Computed values

Formula & Symmetry & Case & measured & Functional & Remark & Result \\
\hline
Ba2RuZnO6 & Fm-3m & +1% uniaxial strain along [111] & - & PBEsol & not the ground state & D(E) averaged from about 0.2 eV below to about 0.2 eV above E$_F$ 0.518 states/eV per atom; spin polarization around the Fermi energy 87.16 %; largest local spin magnetic moment μ$_{spin}$ 1.026 μB; total energy per atom referenced to zero strain 0.776 meV atom⁻¹; uniaxial stress (tension positive) 1.928 GPa \\
Ga$_4$P$_3$Sb & P3m1 & - & - & r²SCAN & - & lowest zone-centre optic mode frequency (negative when imaginary) 46.38 cm^-1 \\
beta-MoSi2 & P6222 & - & MoSi2 (I4/mmm): volume = 13.42 Å³/atom (diffraction) & LDA & - & mean atomic volume 13 Å^3/atom \\
K$_4$CdBi$_2$ & R$\bar{3}$m & - & - & r²SCAN & - & volumetric mass density 3.463 g/cm3; mean distance to the closest neighbouring atom 3.256 Å; lattice constant a 6.142 Å; c-axis lattice parameter 30.24 Å; mean first-shell distance ⟨R⟩ for the Bi site 2.737 Å \\
Zn$_3$Sb$_6$SeS$_2$ & Cm & - & - & rVV10 & doubtful: it relaxed to a cell whose proportions differ from the given one's by over 8% & shear modulus (VRH average) 15.57 GPa; isotropic Young's modulus in the Voigt–Reuss–Hill (VRH) scheme 40.31 GPa; max. Γ phonon freq. (computed cell) 295.6 cm^-1; energy relative to the composition-weighted average of ZnSb$_2$Se and ZnSb$_2$S in their R3m forms -1.108 meV atom⁻¹; polycrystalline Poisson's ratio ν (Hill average) 0.295 \\
Nb$_2$Ru & I4/mcm & on the lattice of Nb2Fe & - & r²SCAN & - & mean distance to the closest neighbouring atom 2.604 Å; mean Ru-site bond distance (CN = 10) 2.607 Å \\
MgCd$_5$Te$_6$ & C222 & +4.5% shear strain between [010] and [001] & - & PBEsol & - & total energy per atom referenced to zero strain 4.094 meV atom⁻¹; τ 0.858 GPa \\
BiInSb$_2$Se$_6$ & Imm2 & - & - & r²SCAN & - & volumetric mass density 6.522 g/cm3; mean distance to the closest neighbouring atom 2.875 Å; lattice constant a 4.165 Å; lattice constant b 5.849 Å; c-axis lattice parameter 21.76 Å; mean Se-site bond distance (CN = 6) 3.002 Å \\
Zn$_3$Hg$_2$Te$_5$ & R3m & on the lattice of Cd3Hg2Te5 & - & r²SCAN & - & mean distance to the closest neighbouring atom 2.787 Å; mean Zn-site bond distance (CN = 4) 2.799 Å \\
ZrAg5Ga & P4/mmm & - & - & PBEsol & - & mean atomic volume 18 Å^3/atom \\
Cs$_2$MoCl$_5$ & P4/mmm & - & - & HSE06 & not the ground state & lowest zone-centre optic mode frequency (negative when imaginary) 40.11 cm^-1 \\
TeOSe & P2$_1$/m & - & - & AFQMC & - & crystal binding energy relative to isolated atoms 3.008 eV per atom \\